* CdPb2O3 (space group #139): vdW-DF-C09 atomic volume 16.4 A^3/atom
* Cs2SiF6 (space group Fm-3m), -2% biaxial strain in the (111) plane: r2SCAN meta-GGA atomic volume 19.1 A^3/atom [measured: unstrained Cs2SiF6 (Fm-3m): volume 19.52 Å³/atom (diffraction)]
* Ga2CuFe (space group #123): r2SCAN meta-GGA (remark: doubtful: it relaxed to a cell whose proportions differ from the given one's by over 8%) atomic volume 13.1 A^3/atom
* CuCo3NbTa (space group #160): r2SCAN+rVV10 (remark: doubtful: a missing or small moment may come from starting with too little spin, or none) atomic volume 12.5 A^3/atom
* SnSi4C (space group #44): DFT (PBEsol) atomic volume 18.3 A^3/atom
* TlHf2C MAX phase, uniaxial strain ∥ [0001]: -1.5%: PET-OMAD-S (machine-learned potential) atomic volume 17.3 A^3/atom
* C6H4ClNO (space group #4): r2SCAN+D4 atomic volume 11.6 A^3/atom
* La2MnIr3P4 (space group P-4m2): DFT (PBEsol) atomic volume 16.4 A^3/atom